DFT results

HfSnO$_4$ (space group Cmmm, #65); DFT-PBE; volume per atom: 12.7 Å3/atom
Ge$_2$As$_2$Te$_5$ (space group P-3m1, #164), uniaxial strain ∥ [11-20]: -0.5%; rev-vdW-DF2; volume per atom: 27.6 Å3/atom
LaIr$_5$ (space group P6/mmm, #191); DFT-PBEsol; volume per atom: 17.5 Å3/atom; vs measured: volume = 17.68 Å³/atom (diffraction)
ordered In$_{0.5}$Ga$_{0.5}$As$_{0.875}$Sb$_{0.125}$ (space group Amm2, #38), uniaxial strain ∥ [100]: -2.4%; PET-OMat-S (machine-learned potential); volume per atom: 27.1 Å3/atom
InBAsSb (space group Pmm2, #25); PET-OMat-S (machine-learned potential); volume per atom: 23.2 Å3/atom
SrCu2Al2O6 (space group I4/mcm); WC; volume per atom: 13.5 Å3/atom
ZnSnO$_2$ (space group P4mm, #99); DFT (LDA); volume per atom: 15.6 Å3/atom
HfTi2V2N5 (space group R-3m), +1.6% uniaxial strain along [0001]; DFT (r2SCAN); volume per atom: 9.7 Å3/atom